Calculated properties

- cubic ordered Al0.25Ga0.75Sb (P-43m, #215): PET-OMAD-S (machine-learned potential) bulk elastic modulus 48 GPa
- rhombohedral InFe3O6 (R3, #146), neutral vacant iron site (VFe) (site 2 of 3), 40 atoms per supercell, pure elements as reference: PBEsol energy of formation 1.67 eV
- Ga6As5Sb (P1), neutral Cu interstitial, 24-atom cell, from the pure elements: MACE-MPA-0 (machine-learned potential) energy of formation 1.12 eV
- monoclinic In2Ga3BAl2P8 (Pm, #6): PBEsol (remark: doubtful) mean clamped-ion dielectric constant 10.74, direction-averaged n(0) 3.277
- 4H-carborundum (P63mc, #186), (10-10) surface plane, 8.0 Å thick hydrogen-passivated film: LDA E_vac − E_CBM 2.20 eV
- bcc indium metal: r²SCAN+SOC volume 26.5 Å3/atom; vs experiment: In (I4/mmm): volume 26.02 Å³/atom (diffraction)
- monoclinic BiSb3Se2Te4 (Pm, #6), ultrathin sheet, 2-layer stack: r²SCAN+D3(BJ) (remark: doubtful) E_vac − E_CBM 4.03 eV
- orthorhombic Mg3Cu5 (Amm2, #38), (010) surface plane, slab thickness = 17.9 Å: PBE work function φ 4.19 eV
- orthorhombic Rh2CdPb3 (Fmm2, #42), (110) surface plane, slab thickness = 10.0 Å: PBE work function φ 4.03 eV
- rhombohedral Si2CGe (R3m, #160), (11-20) surface plane, slab thickness = 3.4 Å: MACE-MPA-0 (machine-learned potential) surface formation energy 0.67 J m⁻²
- alpha-dibismuth triselenide, ultrathin sheet, layer number N = 1: PBEsol+D3(BJ) E_vac − E_CBM 5.05 eV
- CdMgCl4 (I-4), In substituting for Cd, 1 in 5: PBEsol lattice parameter along the a axis 5.557 Å, lattice parameter c 11.24 Å, mean dopant–neighbour distance over the 4 closest atoms 2.614 Å, relative variation of the volume per atom 0.503 %
- orthorhombic Y3NbO7 (Cmcm, #63): MACE-MPA-0 (machine-learned potential) E_f -3.45 eV per atom
- InGa3SeS3 (P3m1), neutral Se vacancy, 32-atom cell, from the pure elements: PBE+D3(BJ) energy of formation 2.64 eV
- hexagonal ZrS (zirconium monosulfide) (P63/mmc, #194), (10-10) surface plane, slab thickness = 8.7 Å: LDA DOS within ~0.2 eV of EF 0.949 states/eV per atom
- GaAl4PSb4 (R3m), (11-20) surface, 6.4 Å film: PBEsol E_vac − E_CBM 4.97 eV